Simulation summary

r²SCAN predicts that barium manganese trioxide (space group No. 186) has a volume of 14 Å³ per atom. Measurements on BaMnO3 (P63/mmc) find a volume of 13.03 Å³/atom (diffraction).
PBE+U predicts that monoclinic chromium trichloride has a volume of 27 Å³ per atom. As measured, CrCl3 (P3212) has a volume of 22.60 Å³/atom (diffraction).
PET-OMATPES (a learned potential that was trained on r2SCAN), at its own relaxed structure and not DFT's gives Cr3C2 (space group Pnma) a volume of 9 Å³ per atom. Experiment gives it a volume of 9.02 Å³/atom (diffraction).
HSEsol gives CaMn2O4 marokite a volume of 11 Å³ per atom. When CaMn2O4 (Pbcm) is measured, the volume is 10.91 Å³/atom (300 K, diffraction).
LDA gives Ti4O7 (space group P-1) a volume of 10 Å³ per atom. When it is measured, the volume is 10.57 Å³/atom (diffraction).
rev-vdW-DF2 gives BaHgS2 (space group No. 26) a volume of 28 Å³ per atom. When it is measured, the volume is 27.86 Å³/atom (296 K, diffraction).
optB86b-vdW gives cryolite-type potassium hexafluoroyttrate (space group No. 14) a volume of 19 Å³ per atom.
HSEsol gives LiMgVO4 (space group No. 63) a volume of 10 Å³ per atom. In the lab, LiMgVO4 (Cmcm) shows a volume of 10.80 Å³/atom (293 K, diffraction).
GGA-PBEsol gives alpha-tetraphosphorus trisulfide a volume of 25 Å³ per atom. Experiment gives it a volume of 24.29 Å³/atom (diffraction).
LDA gives calcium diiodide (space group No. 164) a volume of 37 Å³ per atom.
HSEsol gives calcite-type zinc(II) carbonate a volume of 9 Å³ per atom. As measured, it has a volume of 9.39 Å³/atom (diffraction).
revPBE+D3 gives bunsenite (nickel monoxide) (remark: D3 may have made this false) a volume of 9 Å³ per atom. Measurements on it find a volume of 9.11 Å³/atom (diffraction).